DFT results

BaCaMnF6 [Aea2, No. 41] by PBE+U => atomic volume 15.8 Å3/atom
RbLaSn2O6 [P4/mmm, No. 123] by MACE-MPA-0 (machine-learned potential) => arithmetic mean of the Voigt and Reuss shear moduli 83.69 GPa, aggregate Young's modulus Y (VRH) 209.7 GPa, elastic stiffness coefficient c11 255.8 GPa, elastic stiffness coefficient c12 74.16 GPa, elastic stiffness coefficient c13 84.51 GPa, elastic stiffness coefficient c33 276.8 GPa
Ag3BO3 (silver orthoborate) [R32, No. 155] by r2SCAN meta-GGA => atomic volume 13.3 Å3/atom [measured: volume = 13.59 Å³/atom (diffraction)]
MgH4As2O8 [P-1, No. 2] by HSE06@PBE => calculated minimum direct energy gap 5.457 eV
BaCaMn2O6 [P4/mmm, No. 123] by DFT-LDA (remark: not the ground state; doubtful) => electronic DOS in a window of about ±0.2 eV centered on the Fermi energy 0.358 states/eV per atom, spin polarization near the Fermi level 72.47 %
La2CrMnS6 [Fm-3m], on the lattice of La2TiMnS6 by DFT (PBEsol) => magnetization M 0.68 μB/atom
AlSb [F-43m] by PBE+D3(BJ) (remark: without LO-TO splitting) => highest phonon wavenumber at q = 0 (without LO–TO splitting) 319 1/cm [measured: highest zone-centre phonon = 319 cm⁻¹ (infrared reststrahlen reflectivity)]
TiSe (titanium monoselenide) [Pnma, No. 62] by DFT (PBE) => electronic DOS in a window of about ±0.2 eV centered on the Fermi energy 0.537 states/eV per atom
Cu7Zn [P2/m, No. 10] by PW91 => total density of states (TDOS) at EF 0.288 states/eV per atom
MnFePd3Ni3 [Amm2], +1.5% biaxial strain in the (001) plane by DFT (PBEsol) => magnetization M 1.20 μB/atom
HfTiSi4 [F222], +1% uniaxial strain along [001] by MACE-MPA-0 (machine-learned potential) => ΔE vs. the undeformed cell 1.497 meV per atom, uniaxial normal stress (compression negative) 3.136 GPa
NaBiS2 [I41/amd] by r2SCAN meta-GGA => conduction-band effective mass 0.16 mₑ
rock salt tin telluride [Fm-3m, No. 225], -1% biaxial strain in the (001) plane by DFT (PBEsol) => atomic volume 30.4 Å3/atom [measured: unstrained SnTe (Fm-3m): volume = 31.11 Å³/atom (diffraction)]
GaAlAsSb [R3m, No. 160] by DFT (PBE) (remark: without LO-TO splitting) => highest phonon wavenumber at q = 0 (without LO–TO splitting) 345 1/cm
ZnSnO2 [P4/nmm] by r²SCAN+rVV10 => calculated energy gap 1.45 eV
InVP2Cl2 [Pm, No. 6], -0.5% biaxial strain in the (100) plane by rev-vdW-DF2 => magnetization M 0.33 μB/atom
Tl3ClBr2 [P-6m2, No. 187], +1.2% biaxial strain in the (0001) plane by DFT (PBE) => atomic volume 37.8 Å3/atom
YTaAg2Cu8 [R3m, No. 160], -1% biaxial strain in the (0001) plane by DFT (PBE) => atomic volume 14.4 Å3/atom
AgSn3 [Pm-3m, No. 221], +3% shear strain between [001] and [110] by DFT (PBEsol) => average electron speed at the Fermi level 8.156 10⁵ m/s
RhCu2Al3 [Fmm2] by r2SCAN meta-GGA => electronic DOS in a window of about ±0.2 eV centered on the Fermi energy 0.356 states/eV per atom
Ti3AgS3 [P6_3/mmc, No. 194] by PET-MAD-S 1.6 (machine-learned potential) (remark: without LO-TO splitting) => highest phonon wavenumber at q = 0 (without LO–TO splitting) 394 1/cm
Mn2FeNi3 [Pmmm] by LAK (remark: doubtful: it includes the strain energy of another functional's geometry) => ΔHf 0.11 eV atom⁻¹
EuInAlO4 [C2] by PBE+U => atomic volume 16.6 Å3/atom
Nb3Co3Ge2Si [P-62m, No. 189] by r2SCAN meta-GGA (remark: doubtful) => magnetization M 0.25 μB/atom